Computed values

Crystal  Symmetry  Case  Functional  Remark  Result  measured
Tl$_{2}$PBi  I-42d  -  PET-OMAD-S (machine-learned potential)  -  elastic stiffness constant C$_{44}$ 19.18 GPa; ν (Hill average) 0.344; polycrystalline longitudinal elastic wave velocity v$_{l}$ 2.622 km s⁻¹; polycrystalline transverse sound velocity 1.279 km s⁻¹; Debye temperature from elastic constants 133.4 K  -
ilmenite-type MgGeO3  R-3  -  DFT-HSE06  -  formation enthalpy -2.20 eV atom⁻¹  MgGeO3 (phase not stated): formation enthalpy = -1208.3 kJ/mol (298 K)
CdTiTa  P4/nmm  -  DFT-r2SCAN  -  electron-phonon resistivity at 300 K 31.4 μΩ-cm  -
Ti3Pt4  I4/mmm  -1.6% uniaxial strain along [100]  PET-MAD-S 1.6 (machine-learned potential)  -  average volume per atom 16.0 A^3/atom  -
SrSi$_{4}$O$_{9}$  C2  -  evGW@r²SCAN  -  calculated direct band gap 8.240 eV  -
Ag$_{3}$PS$_{4}$  Pmn2$_{1}$  (100) biaxial strain, ε$_{∥}$ = +1%, ε$_{⊥}$ = 0  DFT-PBEsol  doubtful  ε(0) 10.2  -
MgZnCdSe$_{3}$  P1  -  DFT-PBEsol  without LO-TO splitting  highest Γ-point phonon frequency 288 cm-1  -
Mg$_{3}$Rh$_{4}$Al  P4/mmm  -  r²SCAN+D3(BJ)-ATM+SOC  -  formation enthalpy -0.68 eV atom⁻¹  -
Mn6Se4TeS  Cm  -  DFT-PBEsol  -  N(E) within ~0.4 eV of E$_{F}$ 0.530 states/eV per atom; degree of spin polarisation around E$_{F}$ -39.62 %; largest single-site spin moment (m$_{max}$) 4.086 μB  -
Y$_{2}$CuZnAs$_{2}$O$_{2}$  P-4m2  biaxial ε$_{∥}$ = +2.4%, (110) plane  DFT (LDA)  -  N(E) within ~0.2 eV of E$_{F}$ 0.181 states/eV per atom; E(ε) − E(0) 9.152 meV atom⁻¹; avg. in-plane stress (+ = tension) 3.711 GPa  -
SiSe$_{2}$  Pa-3  -  SCAN  -  N(E) within ~0.4 eV of E$_{F}$ 0.325 states/eV per atom  -
ordered Cd$_{0.5}$Hg$_{0.5}$Te  R3m  -  DFT-r2SCAN  -  volumetric mass density 6.668 g/cm3; nearest-neighbor distance averaged over all atoms 2.841 Å; cell parameter a 4.645 Å; c-axis lattice parameter 45.44 Å; average of the 4 shortest interatomic distances from the Hg site 2.845 Å  -
CaTiO3  R3c  -  optB88-vdW  -  average volume per atom 11.5 A^3/atom  CaTiO3 (Pnma): volume = 11.18 Å³/atom (298 K, diffraction)
Gd$_{2}$La$_{2}$ON$_{3}$  Pm  -  DFT-HSE06  doubtful: the cell and its end members may not have kept one structure  mixing enthalpy with respect to R-3m GdLaO$_{2}$ and R-3m GdLaN$_{2}$ -72.15 meV atom⁻¹  -
Ta3In  P4/mmm  +2.4% biaxial strain in the (100) plane  HISS+SOC  -  average volume per atom 19.0 A^3/atom  -
BiInO$_{3}$  R3c  -  DFT-PBEsol  -  formation enthalpy -1.47 eV atom⁻¹  -
BiSbSSe$_{2}$  P3m1  -  PET-OMAD-S+D3(BJ) (machine-learned potential)  without LO-TO splitting  highest Γ-point phonon frequency 235 cm-1  -
LiBSe$_{2}$  I-42d  -  DFT-r2SCAN  -  average volume per atom 17.8 A^3/atom  -
CoInSi  P2$_{1}$/m  (010) biaxial strain, ε$_{∥}$ = +3%, ε$_{⊥}$ = 0  DFT-r2SCAN  -  calculated E$_{g}$ 0.00 eV  -
In$_{2}$Al$_{3}$P$_{4}$As  Imm2  -  DFT-r2SCAN  -  formation enthalpy -0.58 eV atom⁻¹  -
MgZn$_{2}$S$_{2}$Se  Imm2  -  GLLB-SC  -  calculated E$_{g}$ 3.72 eV  -
MgAs2O6  C2/m  -  DFT-r2SCAN  -  frequency of the lowest Γ-point optical mode (negative values denote imaginary frequencies) 87.24 cm-1; ε$_{∞}$ (isotropic average) 3.183; polarization-averaged long-wavelength refractive index 1.784  -
α-NaFeO$_{2}$  R-3m  -  PBEsol+DMFT  not the ground state  calculated E$_{g}$ 4.28 eV  -
ordered Ba$_{0.25}$Sr$_{0.75}$O  Pm-3m  at 2 gigapascals  DFT-HSE06  -  calculated E$_{g}$ 3.82 eV  -
zircon ScVO$_{4}$  -  -  PET-OMat-S (machine-learned potential)  -  orientation-averaged phonon thermal conductivity at 300 K 2.869 W/m·K; κ$_{ph}$(300 K) perpendicular to the c axis 2.848 W/m·K; c-axis lattice thermal conductivity at 300 K 2.912 W/m·K; isotropic average of the lattice thermal conductivity tensor at 300 K in the absence of isotopic disorder 2.872 W/m·K  -
BaRh3Al2  P6/mmm  -  DFT-r2SCAN  -  c-axis resistivity–mean free path product 7.293 10⁻¹⁶ Ω m²  -
half-Heusler ZrIrSb  -  biaxial ε$_{∥}$ = -1.2%, (001) plane  DFT (LDA)  -  E(ε) − E(0) 5.329 meV atom⁻¹; avg. in-plane stress (+ = tension) -3.427 GPa  -
ZnTlAsSe  R3m  -  LAK  -  N(E) within ~0.2 eV of E$_{F}$ 0.027 states/eV per atom  -
Cd$_{4}$Hg$_{2}$S$_{4}$TeSe  P1  biaxial ε$_{∥}$ = +4.5%, (001) plane  DFT-PBEsol  without LO-TO splitting  highest Γ-point phonon frequency 263 cm-1  -
CsRb$_{2}$Cl$_{3}$  P-3m1  -  DFT (LDA)  without LO-TO splitting  highest Γ-point phonon frequency 165 cm-1  -
TiGeSi$_{2}$O$_{8}$  Immm  biaxial ε$_{∥}$ = +1.6%, (001) plane  r²SCAN+D3(BJ)  -  ε(0) 21.8  -
Mg$_{3}$Hg$_{4}$S$_{5}$Se$_{2}$  R3m  -  DFT-r2SCAN  -  frequency of the lowest Γ-point optical mode (negative values denote imaginary frequencies) 17.15 cm-1; orientation-averaged phonon thermal conductivity at 300 K 1.733 W/m·K; κ$_{ph}$(300 K) perpendicular to the c axis 2.270 W/m·K; isotropic average of the lattice thermal conductivity tensor at 300 K in the absence of isotopic disorder 1.770 W/m·K  -